1. Ga4P3As (space group No. 8): GFN1-xTB (tight binding) mean atomic volume 22.8 A^3/atom
2. WCr2Si6 (space group No. 21), +1% biaxial strain in the (001) plane: MACE-MPA-0+D3(BJ) (machine-learned potential) mean atomic volume 12.4 A^3/atom
3. wurtzite AlN (space group P63mc), -0.5% biaxial strain in the (0001) plane: MEAM (force field) mean atomic volume 10.4 A^3/atom; vs lab value: unstrained AlN (P63mc): volume 10.43 Å³/atom (diffraction)
4. Ni2Al (space group No. 164), +1.5% uniaxial strain along [11-20]: DFT-LDA mean atomic volume 10.8 A^3/atom
5. MgZn3O4 (space group No. 121), +1.5% biaxial strain in the (100) plane: PET-OMat-S+D3(BJ) (machine-learned potential) mean atomic volume 12.2 A^3/atom
6. Ta3PdSi4 (space group No. 6): GGA-PBEsol mean atomic volume 15.0 A^3/atom
7. W4SSe7 (space group No. 156): GFN1-xTB (tight binding) mean atomic volume 18.6 A^3/atom
8. 2H-Ag, +0.75% biaxial strain in the (0001) plane: EAM (force field) mean atomic volume 17.3 A^3/atom; vs lab value: unstrained Ag (P63/mmc): volume 17.81 Å³/atom (diffraction)
9. CoPtPd2Si4 (space group No. 6), +3% uniaxial strain along [010]: GGA-PBEsol mean atomic volume 13.9 A^3/atom
10. A15 V3Ge (space group Pm-3n): r²SCAN mean atomic volume 13.3 A^3/atom; vs lab value: volume 13.61 Å³/atom (diffraction)
11. InAl2As3 (space group P3m1), +2.4% uniaxial strain along [0001]: SevenNet-l3i5 (machine-learned potential) mean atomic volume 25.9 A^3/atom
12. GeScSbSe4 (space group I-4m2), +1.2% uniaxial strain along [001]: GGA-PBEsol mean atomic volume 24.4 A^3/atom